First-principles data

a (110)-oriented tetragonal TaHfC₂ surface (P4/mmm) (6.8 Å slab) was studied in DFT-PBEsol, where its work function equals 3.43 eV.

Within MACE-MPA-0+D3(BJ) (machine-learned potential), tetragonal SnSiC₂ (P4̄m2) is found to have a G_Hill of 86.62 GPa, a polycrystalline Young's modulus (Hill) of 219.2 GPa, an excess enthalpy over a mechanical mixture of F4̄3m SiC and F4̄3m SnC of 65.89 meV/atom, a VRH Poisson's ratio of 0.265, a longitudinal sound speed in the polycrystalline material of 7.042 km s⁻¹ and a speed of sound (shear waves, polycrystal) of 3.982 km s⁻¹.

A substitutional Ge impurity at the Ga site in orthorhombic AlGaIn₂Sb₄ (Pmm2) (1-in-4 replacement) was studied in PET-OMat-S+D3(BJ) (machine-learned potential), where its substitutional energy equals 0.75 eV.

a (100)-oriented gamma-CuTi surface (P4/nmm) (4.7 Å slab) was studied in DFT (LDA), where its γ_surf equals 2.69 J/m^2.

a (112̄0)-oriented AlB2-type TaB₂ surface (6.2 Å slab) was studied in DFT-PBEsol, where its average nearest-neighbor distance equals 1.975 Å, its film thickness t from the outermost nuclear positions equals 4.666 Å and its shortest nearest-neighbor distance equals 1.751 Å.

Within DFT-r2SCAN, Hg substituting for Cd in CdGa2GeN4 (I-4) (under +1.5% of biaxial strain in the (001) plane, 1 in 4) is found to have a theoretical largest eigenvalue gap in the neighborhood of the Fermi level of 1.069 eV and a theoretical gap between the highest occupied and lowest unoccupied levels of 1.069 eV.

a (112̄0)-oriented trigonal NbTiC surface (P3m1) (7.7 Å slab) was studied in SevenNet-l3i5 (machine-learned potential), where its γ_surf equals 2.45 J/m^2.

Within DFT (LDA), a (112̄0)-oriented trigonal ZnCd₃Se₄ surface (P3m1) (8.4 Å slab) (remark: doubtful: it includes the strain energy of another functional's geometry) is found to have a γ_surf of 0.37 J/m^2.

chalcopyrite MgSiAs2 (I-42d) was studied in optB88-vdW, where its enthalpy of formation equals -0.34 eV atom⁻¹.

a (112̄0)-oriented rhombohedral SnPbSeTe surface (R3m) (4.4 Å slab) was studied in HSE06@PBE, where its theoretical Eg equals 1.51 eV.

Within revTPSS, an ultrathin sheet of monoclinic SnZrS₄ (P2/m) (layer count 2) is found to have an ionisation energy of 6.62 eV.

Within DFT-PBEsol, monoclinic Ni₂Mo₃ (C2/m) (remark: doubtful: it includes the strain energy of another functional's geometry) is found to have an enthalpy of formation of -0.02 eV atom⁻¹.

a (010)-oriented orthorhombic SnGeN₂ surface (Ima2) (11.7 Å slab) was studied in PBE0@PBE, where its conduction band minimum below the vacuum level equals 3.22 eV.

The (110) surface of FeAl (Pm-3m) (6.1 Å film) was studied in DFT-PBE, where its average nearest-neighbor distance equals 2.486 Å, its film thickness t from the outermost nuclear positions equals 4.338 Å and its shortest nearest-neighbor distance equals 2.472 Å.

A neutral Ag vacancy in AgAuF4 (I4/mcm) (24-atom cell, from the pure elements) was studied in SevenNet-l3i5 (machine-learned potential), where its ΔEf equals 1.34 eV.

Within CHGNet 0.3.0 (machine-learned potential), tetragonal Cu₂SrSb₂ (P4/nmm) is found to have an average volume per atom of 22.8 Å3/atom.

Within SevenNet-l3i5 (machine-learned potential), rhombohedral Al₄CuRu (R3̄m) is found to have a lowest zone-centre optic mode frequency (negative when imaginary) of 58.64 cm-1.

Within DFT-r2SCAN, Cu2HfP2 (P-3m1) is found to have a N(E) within ~0.2 eV of EF of 0.105 states/eV per atom.

hexagonal TaHfN₂ (P6̄m2) was studied in DFT-PBE, where its lattice constant a equals 3.043 Å, its cell length c equals 5.573 Å, its density equals 14.40 g/cm3, its average nearest-neighbor distance equals 2.228 Å and its shortest nearest-neighbor distance equals 2.214 Å.

tetragonal scheelite VBiO₄ was studied in DFT-PBE, where its average volume per atom equals 13.1 Å3/atom. In experiments on VBiO4 (Pbcn), the volume is 13.44 Å³/atom (diffraction).

triclinic AlGaAs₂ (P1) was studied in DFT-HSE06, where its theoretical largest eigenvalue gap in the neighborhood of the Fermi level equals 1.842 eV and its theoretical gap between the highest occupied and lowest unoccupied levels equals 1.842 eV.

Within DFT-PBEsol, the (0001) surface of SnO2 (P3221) (10.4 Å film) is found to have an average nearest-neighbor distance of 1.939 Å, a film thickness t from the outermost nuclear positions of 8.163 Å and a shortest nearest-neighbor distance of 1.916 Å.

a (110)-oriented cubic PtZrGe surface (F4̄3m) (10.8 Å slab) was studied in DFT-PBEsol, where its conduction band minimum below the vacuum level equals 3.92 eV.

Within DFT-PBEsol, a (311)-oriented cubic AuGe₂ surface (Fm3̄m) (9.3 Å slab) is found to have a N(E) within ~0.2 eV of EF of 0.334 states/eV per atom.